First-principles data

| Crystal | Space group | System | Theory | Remark | Result | experiment |
|---|---|---|---|---|---|---|
| Y3Hg2Al7 | No. 166 | - | PET-MAD-S 1.6 (machine-learned potential) | - | mean atomic volume 20 A^3/atom | - |
| Ce2FeGe4 | No. 38 | uniaxially strained by +2% along [100] | rMS-RPBEl | - | DOS near E_F (about ±0.2 eV) 1.169 states/eV per atom; spin polarisation near the Fermi level 19.04 %; highest spin moment of any atom 1.400 μ_B | - |
| cubic CsPbBr3 | - | - | PBE0-1/3 | doubtful: it includes the strain energy of another functional's geometry | energy relative to the Pnma phase 10.85 meV/atom | - |
| BaAl2SnO6 | P4/mmm | at 12 GPa | rigid-ion Morse (force field) | - | mean atomic volume 10 A^3/atom | - |
| Ag2Al2S3Te | No. 5 | uniaxially strained by +1.6% along [001] | PBE0 | - | calculated energy gap 3.3 eV | - |
| CuPt | No. 51 | - | HSE06 | - | DOS near E_F (about ±0.4 eV) 0.420 states/eV per atom | - |
| FeSi | No. 221 | uniaxially strained by -1.5% along [001] | r2SCAN | - | calculated energy gap 0.0 eV | unstrained FeSi (B20 cubic chiral, P213): band gap 0.06 eV (single crystal, electrical resistivity) |
| V2MoSe6 | No. 1 | P1 ordered phase | LDA | doubtful: it includes the strain energy of another functional's geometry | ΔE_f -0.7 eV per atom | - |
| MgGeO3 | No. 61 | - | HSE06 | - | distance from oxygen to the furthest atom in its first coordination sphere 1.803 Å | - |
| TaNbNiAl | No. 216 | cell parameters taken from TaMoNiAl | PBEsol | - | elastic tensor component C44 38.98 GPa; highest spin moment of any atom 0.000 μ_B; Voigt-Reuss-Hill Poisson ratio ν_VRH 0.420; longitudinal wave velocity of the polycrystalline aggregate 4.910 km s⁻¹; transverse sound velocity v_t of the polycrystalline aggregate 1.819 km s⁻¹; elastic Debye temperature θ_D 252.3 K | - |
| V3Co2 | C2/c | - | MACE-MPA-0 (machine-learned potential) | - | ΔE_f 0.0 eV per atom | - |
| Ti3Pt2NiSi3 | No. 156 | - | PBEsol | - | calculated energy gap 0.9 eV | - |
| SbNiH6 | R-3 | at 3 GPa | r2SCAN | - | DOS near E_F (about ±0.2 eV) 0.169 states/eV per atom | - |
| C7H5Br2NO2 | No. 2 | pressurized to 3 GPa | HSE06+D3 | - | distance from nitrogen to the furthest atom in its first coordination sphere 1.363 Å; relative volume change -15.65 % | - |
| Mg2In2O5 | No. 194 | - | MACE-MPA-0 (machine-learned potential) | - | elastic tensor component C44 45.80 GPa; Voigt-Reuss-Hill Poisson ratio ν_VRH 0.346; longitudinal wave velocity of the polycrystalline aggregate 6.013 km s⁻¹; transverse sound velocity v_t of the polycrystalline aggregate 2.914 km s⁻¹; elastic Debye temperature θ_D 410.4 K | - |
| CsCl-type RhGa | - | - | HSE06 | - | DOS near E_F (about ±0.2 eV) 0.223 states/eV per atom; average band velocity magnitude at E_F 7.527 10⁵ m/s | - |
| NbMo3Se6Te2 | No. 156 | pressurized to 6 GPa | r2SCAN+D3(BJ) | - | relative volume change -9.081 % | - |
| La2NdAg | No. 139 | - | PET-OMat-S (machine-learned potential) | without LO-TO splitting | highest phonon wavenumber at q = 0 (without LO–TO splitting) 101 cm^-1 | - |
| MgAlInHfO6 | No. 146 | - | DD-r2SCANH | - | calculated energy gap 6.5 eV | - |
| GeS2 | P42/nmc | - | PBEsol+D3(BJ) | doubtful: it relaxed to a cell whose proportions differ from the given one's by over 8% | harmonic mean of the directional hole effective masses 1.172 m_0 | - |
| Mg4Sn3GeAs8 | No. 1 | uniaxially strained by +2% along [001] | LDA | - | harmonic mean of the directional hole effective masses 0.137 m_0 | - |
| LuNiGa5 | No. 123 | - | mBEEF | - | ΔE_f -0.5 eV per atom | - |
| Ba2PtCu | No. 160 | -2.25% biaxial strain in (0001), no Poisson relaxation | MS1 | - | DOS near E_F (about ±0.2 eV) 0.913 states/eV per atom; average band velocity magnitude at E_F 3.068 10⁵ m/s | - |
| MgCdZn2O4 | No. 160 | - | r2SCAN | - | mean atomic volume 13 A^3/atom | - |